We ran r2SCAN on Zr4IrGa in I422 and found that its density of electronic states g(E) within roughly 0.2 eV on either side of the Fermi level is 0.822 states/eV per atom, its orientationally averaged unscreened plasma frequency is 3.006 eV, its intraband plasma energy for polarisation parallel to the basal plane is 1.819 eV, its ωp ∥ c is 4.526 eV, its direction-averaged ρλ is 18.47 10⁻¹⁶ Ω m² and its basal-plane ρλ is 43.80 10⁻¹⁶ Ω m².
When PtS2 (P-3m1) is measured, the highest zone-centre phonon is 343 cm⁻¹ (film, Raman). When 1T-PtS₂ (+3% (10-10) biaxial strain, out-of-plane dimension fixed) is calculated with GFN1-xTB (tight binding) (remark: without LO-TO splitting), the ω_max(Γ) is 442 cm^-1.
When NiAs-type MgTe in P6₃/mmc (+1.5% (0001) biaxial strain, out-of-plane dimension fixed) is calculated with PBEsol (remark: without LO-TO splitting), the ω_max(Γ) is 299 cm^-1.
We ran optB88-vdW on B1 CaSe (uniaxial strain ε = +1.5% along [111]) and found that its cell volume per atom is 26.5 Å3/atom.
When Ag2GaAlSe4 in I-4 is calculated with MVS, the direction-averaged hole mass mh (harmonic mean) is 0.575 m_e.
When BaCu2HfS4 in I222 (+1.2% uniaxial strain along [100]) is calculated with PET-OMat-S (machine-learned potential), the strain energy Es is 0.668 meV atom⁻¹ and the uniaxial stress σ (positive in tension) is 0.708 GPa.
When NaCuSe in Cmcm is calculated with r2SCAN, the lowest optical-branch frequency at the BZ center (negative for an imaginary mode) is 45.83 cm^-1, the mean electronic dielectric constant ε∞ is 5.604 and the static refractive index n(0) averaged over directions is 2.367.
We ran MS1 on TiV₂Ir in F-43m and found that its density of electronic states g(E) within roughly 0.2 eV on either side of the Fermi level is 0.761 states/eV per atom and its mean Fermi speed is 3.767 10⁵ m/s.
We ran ωB97X on RbCdIrBr4Cl2 in C2 (+3.6% biaxial strain in the (100) plane) and found that its calculated bandgap energy is 8.31 eV.
When WCoPt in Imm2 (uniaxial strain ε = -1% along [010]) is calculated with LDA, the density of electronic states g(E) within roughly 0.2 eV on either side of the Fermi level is 0.759 states/eV per atom, the mean Fermi speed is 4.056 10⁵ m/s, the strain energy Es is 0.881 meV atom⁻¹ and the uniaxial stress σ (positive in tension) is -2.223 GPa.
We ran HSE06 on Na6AgAuO2 in P-6m2 and found that its cell volume per atom is 24.0 Å3/atom.
When Mg₂SeTe in P-4m2 is calculated with r2SCAN, the cell volume per atom is 29.8 Å3/atom.
When Y₂C electride (+4.5% shear, axes [11-20] and [1-100]) is calculated with optPBE-vdW, the density of electronic states g(E) within roughly 0.2 eV on either side of the Fermi level is 0.882 states/eV per atom, the mean Fermi speed is 2.206 10⁵ m/s, the strain energy Es is 6.820 meV atom⁻¹ and the τ_shear is 2.138 GPa.
As measured, MgSe (F-43m) has a band gap of 4.05 eV (zinc blende, 300 K). We ran LDA on zinc-blende MgSe in F-43m and found that its calculated bandgap energy is 2.54 eV.
When Ga₂Al₂As₂PSb in P2 is calculated with HSE06, the cell volume per atom is 23.7 Å3/atom.
As measured, unstrained ZnS (2H, P63mc) has a band gap of 3.91 eV (2 K, gap at Gamma). When 2H-ZnS (+6.75% shear, axes [1-100] and [0001]) is calculated with MS2, the calculated minimum vertical band gap is 2.365 eV.
We ran r2SCAN on FrAgCu₂Te₂ in C2/m and found that its cell volume per atom is 37.1 Å3/atom.
We ran SCAN+rVV10 on VWSe₂Te₂ in P3m1 (remark: doubtful: the gap is so narrow that the bands may be crossed or inverted) and found that its calculated bandgap energy is 0.11 eV.
Measurements on K2SrTa2O7 (I4/mmm) at ambient pressure find a volume of 14.42 Å³/atom (diffraction). We ran r2SCAN+SOC on K2SrTa2O7 in I4/mmm (at 9 GPa) and found that its cell volume per atom is 13.4 Å3/atom.
When SnHg₂ZnS₄ in I-42m is calculated with HSE06 (remark: without LO-TO splitting), the ω_max(Γ) is 294 cm^-1.
We ran r2SCAN on FePtSi₂ in P4/mmm and found that its calculated bandgap energy is 0.00 eV.
We ran PET-OMat-S (machine-learned potential) on Ta₂Fe₃Ni in R-3m and found that its cell volume per atom is 13.0 Å3/atom.
When CsRbTe₂ in Pmc2₁ is calculated with PBEsol, the lowest optical-branch frequency at the BZ center (negative for an imaginary mode) is 21.31 cm^-1.
We ran HSE06 on SrCdO₂ in R-3m (remark: doubtful: it includes the strain energy of another functional's geometry) and found that its E_f is -1.91 eV/atom.
We ran HSE06 on NaZnSO₄F in C2/c (remark: without LO-TO splitting) and found that its ω_max(Γ) is 1173 cm^-1.
When TiNi₃ in Fmmm is calculated with r2SCAN, the density is 8.117 g/cm^3, the mean NN distance is 2.516 Å and the average distance between Ni and its 12 nearest neighbours is 2.530 Å.
We ran PBEsol on Sr₂Cu₂HfSe₅ in C2/m (remark: without LO-TO splitting) and found that its ω_max(Γ) is 215 cm^-1.
In the lab, MnFeCoSi (F-43m) shows an ordered moment of 2.22 μB (polycrystal, for Mn, 295 K, XMCD sum rules). When LiMgPdSn-type MnFeCoSi is calculated with PBEsol+SOC, the largest single-site spin moment (m_max) is 2.577 μ_B and the maximum absolute local orbital moment is 0.018 μ_B.
We ran PET-OMat-S (machine-learned potential) on Ag₂ZnGeS₂Te₂ in Fmm2 and found that its E_f is -0.23 eV/atom.
When Gd₂O₂Se in P-3m1 is calculated with r2SCAN, the Γ-point frequency of the computational cell's topmost phonon branch is 492.7 cm^-1 and the largest single-site spin moment (m_max) is 6.924 μ_B.
When Ti3Pt2Al in P4/mmm is calculated with r2SCAN, the lowest optical-branch frequency at the BZ center (negative for an imaginary mode) is 67.24 cm^-1.
We ran r2SCAN on Hf₂N₂Se in P-3m1 and found that its lowest optical-branch frequency at the BZ center (negative for an imaginary mode) is 114.0 cm^-1, its average lattice thermal conductivity at room temperature is 16.05 W/(m K), its phonon thermal conductivity κph in the plane normal to c at room temperature is 20.10 W/(m K), its c-axis phonon thermal conductivity κph at room temperature is 7.952 W/(m K) and its average lattice thermal conductivity of the isotopically pure crystal at room temperature is 17.68 W/(m K).